Simulation summary

As measured, LiZn (Fd-3m) has a volume of 15.14 Å³/atom (diffraction). Calculations on the Li-Zn compound LiZn in P4/mmm with DFT (LDA) yield a volume per atom of 13.1 A^3/atom.
Calculations on FeNiS4 (iron nickel sulfide) in P2/m (+0.5% uniaxial strain along [100]) with DFT (LDA) yield a volume per atom of 13.5 A^3/atom.